Calculated properties

Formula	Space group	Case	Theory	Remark	Result	measured
Co2PtNi	I4/mmm	-	HSE12s	-	electronic density of states near the Fermi level (within about 0.2 eV) 0.408 states/eV per atom; spin polarisation near the Fermi level -55.45 %; maximum local spin moment 2.430 μB	-
ordered Ta₁.₅Nb₀.₅Ru	Amm2	-	optB86b-vdW	-	V/N 16.5 Å^3/atom	-
PtPd₈Sn₂ intermetallic	-	(001)-oriented film, approximately 12 Å thick, indexed in the ordered unit cell, with Cu on the outermost Pd sites	r2SCAN meta-GGA	doubtful	electronic density of states near the Fermi level (within about 0.2 eV) 0.568 states/eV per atom	-
Cu₂Al₃ intermetallic	P-3m1	Ir-on-Al substitution (IrAl) (11-fold site), sublattice concentration 1/18	HSE06 hybrid DFT	-	electronic density of states near the Fermi level (within about 0.4 eV) 0.190 states/eV per atom	-
Ba₃SrS₂H₄	Cm	-	r2SCAN meta-GGA	doubtful	average electron effective mass 0.71 m0	-
CsTaP₂O₈	C2/m	-	SevenNet-l3i5 (machine-learned potential)	-	E_form -2.50 eV/atom	-
OsGa₂ intermetallic	Fddd	(0 0 1) surface plane, d_slab = 10.9 Å	LAK	-	computed band-gap energy 0.00 eV	-
Ti₄MoC₄N	R-3m	S-on-N substitution (SN), sublattice concentration 1/4	DFT (PBEsol)	-	energy of substitution 2.34 eV	-
Fe3Co3Pt2Ni2	Pm	-	HSE06 hybrid DFT	doubtful: the cells may be in different spin or electronic states, so their differences needn't come from the stated change	electronic density of states near the Fermi level (within about 0.4 eV) 0.334 states/eV per atom; spin polarisation near the Fermi level -41.76 %; maximum local spin moment 3.295 μB	-
Ti₃Pt₄Si₄ (titanium platinum silicide)	C2/m	neutral Ti-site vacancy (VTi) (14-fold site), 33-site supercell	r2SCAN+SOC	-	electronic density of states near the Fermi level (within about 0.4 eV) 0.421 states/eV per atom	-
TiAlCoCu₂ intermetallic	Cmcm	-	MACE-MPA-0 (machine-learned potential)	-	vt (polycrystal) 3.033 km s⁻¹; Debye temperature ΘD from the average sound velocity 432.1 K	-
Ti₂Mo₃Si₄ (titanium molybdenum silicide)	P2₁/c	Al-on-Si substitution (AlSi) (next to 4 Mo, 1 Si and 4 Ti), sublattice concentration 1/16	r2SCAN meta-GGA	-	length of lattice vector a 6.582 Å; cell length b 6.634 Å; unit cell dimension c 6.434 Å; mean distance between the dopant and its 9 nearest neighbours 2.666 Å; relative change in volume per atom 0.515 %	-
YInSe₂ (yttrium indium selenide)	R-3m	Sn-on-Y substitution (SnY), sublattice concentration 1/7	TASK	-	computed widest DOS gap near the Fermi level EF 1.517 eV; computed gap between the highest occupied and lowest unoccupied levels 0.000 eV	-
Rh₂Ge (rhodium germanide)	-	(100)-oriented film, t ≈ 11 Å, outermost Rh atoms replaced with Ir	DFT (PBEsol)	-	electronic density of states near the Fermi level (within about 0.2 eV) 0.898 states/eV per atom	-
Ag₂Zn₂TeO₆	C2/m	(0 1 0) surface plane, d_slab = 13.8 Å	mBEEF	-	VBM depth below vacuum 5.25 eV	-
Au5Ag	P-6m2	-	rev-vdW-DF2	doubtful	electronic density of states near the Fermi level (within about 0.4 eV) 0.328 states/eV per atom	-
Ca₂NbNi₃As₄ (calcium niobium nickel arsenide)	C222	La-on-Ca substitution (LaCa), sublattice concentration 1/6	HSEsol	-	electronic density of states near the Fermi level (within about 0.4 eV) 0.354 states/eV per atom	-
TiRuRhZn intermetallic	-	(110)-oriented film, t ≈ 8 Å, outermost Rh atoms replaced with Ni	HSE06 hybrid DFT	-	computed band-gap energy 0.00 eV	-
SrMgH₄ (strontium magnesium hydride)	Cmc2₁	(0 1 0) surface plane, d_slab = 19.9 Å	PBEsol+D3(BJ)	-	electron affinity 2.19 eV	-
MnN (manganese nitride)	I4/m	(1 1 0) surface plane, d_slab = 5.3 Å	DFT-LDA	doubtful: it includes the strain energy of another functional's geometry	surface energy γ 1.14 J m-2	-
Hf₂BN	Cmcm	(1 0 0) surface plane, d_slab = 8.3 Å	DFT (PBEsol)	-	computed band-gap energy 0.00 eV	-
Pb₈Se₃Te₂S₃	P2/m	-	r2SCAN meta-GGA	-	V/N 29.9 Å^3/atom	-
γ-H₂CdO₂	-	-	PBE0	-	computed widest DOS gap near the Fermi level EF 4.163 eV; computed gap between the highest occupied and lowest unoccupied levels 4.163 eV	H2CdO2 (P-3m1): band gap 4.45 eV (nanostructure, 40 nm, optical absorption)
Co2PdNi3	C2/m	(100) surface, 8.2 Å film	DFT (PBEsol)	-	work function Φ 5.15 eV	-